Computed values

When tetragonal BaTiO₃ (space group No. 99) (-0.5% biaxial strain in the (001) plane) is calculated with PET-OMAD-S (machine-learned potential), the volume per atom is 12.7 A^3/atom. In the lab, unstrained BaTiO3 (P4mm) shows a volume of 12.86 Å³/atom (diffraction).
We ran DFT-r2SCAN on monoclinic ZrTi₂Mo₂N₅ (space group No. 12) (-3% biaxial strain in the (001) plane) and found that its volume per atom is 10.0 A^3/atom.
We ran DFT (LDA) on AlB3Sb4 (space group P-43m) and found that its volume per atom is 20.1 A^3/atom.
When monoclinic PtNiGeSi (space group No. 11) is calculated with PET-MAD-S 1.6 (machine-learned potential), the volume per atom is 14.3 A^3/atom.
We ran r2SCAN+rVV10 on tetragonal LaOBiS₂ (+1.5% uniaxial strain along [110]) and found that its volume per atom is 22.9 A^3/atom.
We ran Tersoff (force field) on rhombohedral SiC (space group No. 160) (at 6 GPa) (remark: doubtful: it relaxed to a cell whose proportions differ from the given one's by over 8%) and found that its volume per atom is 10.5 A^3/atom. Experiment gives SiC (P3m1) at ambient pressure a volume of 10.34 Å³/atom (diffraction).
When Ge3Si (space group R3m) (+1.2% biaxial strain in the (11-20) plane) is calculated with Tersoff (force field), the volume per atom is 22.3 A^3/atom.
When GaBP2 (space group P-4m2) (at 20 GPa) is calculated with SCAN, the volume per atom is 13.6 A^3/atom.
We ran GFN1-xTB (tight binding) on trigonal SnGe₃Si₈ (space group No. 156) (-1% uniaxial strain along [0001]) and found that its volume per atom is 23.2 A^3/atom.
We ran DFT-PBE on orthorhombic BaPbRu₂O₆ (space group No. 44) and found that its volume per atom is 13.0 A^3/atom.
We ran SevenNet-0 (machine-learned potential) on monoclinic GeSi₂ (space group No. 12) and found that its volume per atom is 21.4 A^3/atom.
We ran PBE+D3(BJ) on monoclinic ScSb₃SeTe₅ (space group No. 6) and found that its volume per atom is 29.9 A^3/atom.
We ran SevenNet-0 (machine-learned potential) on orthorhombic TaNbO₅ (space group No. 26) (-3% uniaxial strain along [100]) and found that its volume per atom is 12.7 A^3/atom.
When hexagonal AgHgIn₆ (space group No. 187) (-1% biaxial strain in the (0001) plane) is calculated with DFT-PBE, the volume per atom is 25.3 A^3/atom.
When tetragonal Mo₂Al₃ (space group No. 139) is calculated with DFT-r2SCAN, the volume per atom is 15.3 A^3/atom.
We ran DFT-PBEsol on B2 MgAu (space group Pm-3m) (at 10 GPa) and found that its volume per atom is 15.8 A^3/atom. Experimentally, MgAu (Pm-3m) at ambient pressure has a volume of 17.31 Å³/atom (diffraction).